When Mn₂Pt₃Cu (P4/mmm, no. 123) is calculated with PBEsol+SOC, the density of states within about 0.4 eV of the Fermi energy is 0.669 states/eV per atom, the maximum local spin moment is 3.363 μ_B and the largest magnitude of the atomic orbital moment μL is 0.045 μ_B.
We ran SG4 on CaLa₂InO (P4/mmm, no. 123) and found that its density of states within about 0.4 eV of the Fermi energy is 0.552 states/eV per atom.
When La₃Fe₆SiGe₂ (C2/m, no. 12) is calculated with r2SCAN, the density of states within about 0.4 eV of the Fermi energy is 0.776 states/eV per atom, the spin polarisation in the vicinity of the Fermi level is -23.31 %, the highest phonon frequency at q = 0 for the cell used in the calculation is 381.1 cm-1, the maximum local spin moment is 2.324 μ_B and the alloy formation enthalpy from the R3̄m parent compounds LaFe₂Si and LaFe₂Ge is 0.124 meV per atom.
When Co4Al3Ge (Pmmm) is calculated with PBEsol+SOC, the density of states within about 0.4 eV of the Fermi energy is 0.534 states/eV per atom, the maximum local spin moment is 0.455 μ_B and the largest magnitude of the atomic orbital moment μL is 0.015 μ_B.
We ran AM05 on ReB₂ (P6₃/mmc, no. 194) and found that its density of states within about 0.4 eV of the Fermi energy is 0.367 states/eV per atom.
When CaNiPt₂Al₂ (Cmmm, no. 65) is calculated with r2SCAN, the density of states within about 0.4 eV of the Fermi energy is 0.330 states/eV per atom, the highest phonon frequency at q = 0 for the cell used in the calculation is 385.2 cm-1 and the alloy formation enthalpy from the P6/mmm parent compounds CaNi₃Al₂ and CaPt₃Al₂ is -44.30 meV per atom.
We ran v2-sregTM on Sc₃Hf₂AlRh₆ (Immm, no. 71) (-2.4% biaxial strain in the (010) plane) and found that its density of states within about 0.4 eV of the Fermi energy is 0.561 states/eV per atom.
We ran HSE06 on SrMgZn2Si2 (C2/m) and found that its density of states within about 0.4 eV of the Fermi energy is 0.126 states/eV per atom.
We ran r2SCAN+SOC on Li₂LaPd₂ (Fmmm, no. 69) and found that its density of states within about 0.4 eV of the Fermi energy is 0.379 states/eV per atom.
We ran AM05 on Co₅Si (Amm2, no. 38) and found that its density of states within about 0.4 eV of the Fermi energy is 1.227 states/eV per atom, its spin polarisation in the vicinity of the Fermi level is -53.57 % and its maximum local spin moment is 1.351 μ_B.
We ran PBEsol on Rb₂In₂PbSn (P4mm, no. 99) (remark: doubtful) and found that its density of states within about 0.4 eV of the Fermi energy is 0.273 states/eV per atom.
When Ti₆HfSiC₄ (P6̄m2, no. 187) (on the lattice of Ti6AlSiC4) is calculated with PBEsol, the density of states within about 0.4 eV of the Fermi energy is 0.427 states/eV per atom.
When MnFeNi10 (C2/m) is calculated with r2SCAN, the density of states within about 0.4 eV of the Fermi energy is 0.738 states/eV per atom, the spin polarisation in the vicinity of the Fermi level is -60.92 % and the maximum local spin moment is 3.601 μ_B.
We ran optB86b-vdW on MnVCo6Si4 (C2/m) (on the lattice of MnVCo6Ga4) and found that its density of states within about 0.4 eV of the Fermi energy is 0.783 states/eV per atom, its spin polarisation in the vicinity of the Fermi level is -0.13 % and its maximum local spin moment is 3.175 μ_B.
When ordered Zr₀.₅Ti₀.₅Ni₃ (Cmmm, no. 65) is calculated with HISS+SOC, the density of states within about 0.4 eV of the Fermi energy is 0.360 states/eV per atom.
We ran LDA (VWN) on CsNa2Bi (Pmmn) and found that its density of states within about 0.4 eV of the Fermi energy is 0.411 states/eV per atom.
We ran r2SCAN+SOC on MoTaNbAl₉ (Fmm2, no. 42) and found that its density of states within about 0.4 eV of the Fermi energy is 0.298 states/eV per atom.
When LaIr₂B₂N (Fmmm, no. 69) is calculated with r2SCAN-L, the density of states within about 0.4 eV of the Fermi energy is 0.185 states/eV per atom.
We ran HSE03+SOC on ZrW₂N₃ (R32, no. 155) and found that its density of states within about 0.4 eV of the Fermi energy is 0.309 states/eV per atom.
We ran PBEsol on Pt₂In (P1̄, no. 2) and found that its density of states within about 0.4 eV of the Fermi energy is 0.398 states/eV per atom and its highest phonon frequency at q = 0 for the cell used in the calculation is 185.1 cm-1.
In the lab, MnB2 (P6/mmm) shows an ordered moment of 2.6 μB (powder, for Mn, neutron diffraction). We ran PBEsol on MnB2 (Cmmm) (remark: not the ground state) and found that its density of states within about 0.4 eV of the Fermi energy is 0.357 states/eV per atom, its spin polarisation in the vicinity of the Fermi level is -4.25 % and its maximum local spin moment is 1.702 μ_B.
We ran OFR2 on ZrNi₂B₂ (I4/mmm, no. 139) and found that its density of states within about 0.4 eV of the Fermi energy is 0.570 states/eV per atom.
We ran SOGGA on In3Ga3NPSb4 (Pmm2) and found that its density of states within about 0.4 eV of the Fermi energy is 0.139 states/eV per atom.
We ran LDA on Rh₈CoNi (P2/m, no. 10) and found that its density of states within about 0.4 eV of the Fermi energy is 1.407 states/eV per atom, its spin polarisation in the vicinity of the Fermi level is -7.55 % and its maximum local spin moment is 1.610 μ_B.
When LaBi₂Sb (C2/m, no. 12) is calculated with PBEsol, the density of states within about 0.4 eV of the Fermi energy is 0.542 states/eV per atom.
We ran HSE06 on Zr₂ZnIn (P4/mmm, no. 123) and found that its density of states within about 0.4 eV of the Fermi energy is 0.688 states/eV per atom.
When Ca₃W₂N₆ (I4/mmm, no. 139) is calculated with OFR2, the density of states within about 0.4 eV of the Fermi energy is 0.091 states/eV per atom.
When ordered YSi₀.₅Ge₀.₅ (Amm2, no. 38) is calculated with WC, the density of states within about 0.4 eV of the Fermi energy is 0.532 states/eV per atom.
When ordered Cu₂GeSe₀.₅S₀.₅Te₂ (Cm, no. 8) is calculated with r2SCAN+D3(BJ)-ATM, the density of states within about 0.4 eV of the Fermi energy is 0.277 states/eV per atom and the alloy formation enthalpy from the Imm2 parent compounds Cu₂GeSeTe₂ and Cu₂GeSTe₂ is 1.364 meV per atom.
We ran vdW-DF3-opt2 on ordered TiNbSe₀.₅S₀.₅ (Imma, no. 74) and found that its density of states within about 0.4 eV of the Fermi energy is 0.655 states/eV per atom and its alloy formation enthalpy from the P4/nmm parent compounds TiNbSe and TiNbS is 6.595 meV per atom.
We ran HSE06 on ZnCd₂Ge₃As₆ (C2, no. 5) and found that its density of states within about 0.4 eV of the Fermi energy is 0.071 states/eV per atom and its alloy formation enthalpy from the P4̄m2 parent compounds ZnGeAs₂ and CdGeAs₂ is 6.829 meV per atom.
We ran r2SCAN+rVV10 on Hf2CrIn (Cmmm) and found that its density of states within about 0.4 eV of the Fermi energy is 0.618 states/eV per atom.